* rhombohedral Al2Ga4PAs5 in R3, No. 146, antimony at the phosphorus position, 1 in every 4 substituted: DFT (r2SCAN) lattice constant a 6.913 Å, lattice constant c 19.74 Å, mean distance from the doped site to its 4 nearest neighbours 2.593 Å, change in volume per atom 1.501 %
* orthorhombic ZnTi3N in Cmcm, No. 63: DFT (r2SCAN) lattice constant a 3.063 Å, lattice constant b 10.63 Å, lattice constant c 8.292 Å
* ScAu2Zn in Fm-3m, Y substituting for Sc, 1 in 8: DFT (r2SCAN) lattice constant a 6.560 Å, mean distance from the doped site to its 8 nearest neighbours 2.943 Å, change in volume per atom 1.551 %
* monoclinic Ta2Zn3O8 in C2/c, No. 15, antimony at the zinc position (site 2 of 2), 1 in every 6 substituted: hybrid DFT (HSE06) lattice constant a 9.045 Å, lattice constant b 8.578 Å, lattice constant c 9.516 Å, mean distance from the doped site to its 4 nearest neighbours 2.284 Å, change in volume per atom 3.035 %
* tetragonal NpNa4O5 in I4/m, No. 87, chlorine at the oxygen position (6-fold site), 1 in every 15 substituted: DFT (PBEsol) lattice constant a 7.587 Å, lattice constant c 4.802 Å, mean distance from the doped site to its 6 nearest neighbours 2.606 Å, change in volume per atom 6.306 %
* SnS2 in I41/amd, As substituting for S, 1 in 16: DFT (PBEsol) lattice constant a 7.295 Å, lattice constant c 10.47 Å, mean distance from the doped site to its 3 nearest neighbours 2.716 Å, change in volume per atom 0.389 %
* MgBa2AsSb, slab cut parallel to the (100) plane, thickness ≈ 10 Å, indices referred to the ordered cell: DFT (PBEsol) lattice constant a 7.920 Å, lattice constant b 18.11 Å, mean distance to the nearest neighbour 2.914 Å, height between the outermost atoms 7.969 Å
* tetragonal Y4Ge2N in I4/mmm, No. 139: DFT (r2SCAN) lattice constant a 4.575 Å, lattice constant c 15.27 Å, density 5.352 g/cm³, mean distance to the nearest neighbour 2.558 Å, shortest distance between two atoms 2.288 Å
* orthorhombic FeB4 (iron tetraboride) in Pnnm, No. 58, aluminum at the boron position (6-fold site), 1 in every 32 substituted: DFT (r2SCAN) lattice constant a 4.564 Å, lattice constant b 5.307 Å, lattice constant c 3.035 Å, mean distance from the doped site to its nearest neighbour 1.949 Å, change in volume per atom 3.512 %
* orthorhombic CoNd2BaO5 in Immm, No. 71: DFT (PBEsol) lattice constant a 3.710 Å, lattice constant b 5.858 Å, lattice constant c 11.57 Å, density 7.460 g/cm³, mean distance to the nearest neighbour 2.223 Å, shortest distance between two atoms 1.855 Å [lab value: a = 3.808, b = 5.956, c = 11.8 Å (diffraction, on the paper's own axes)]
* A15 InNb3, scandium at the niobium position, 1 in every 24 substituted: DFT (r2SCAN) lattice constant a 5.322 Å, mean distance from the doped site to its 14 nearest neighbours 3.134 Å, change in volume per atom 0.854 %
* tetragonal TaRb2FrTe4 in I-42m, No. 121: DFT (r2SCAN) lattice constant a 8.876 Å, lattice constant c 9.419 Å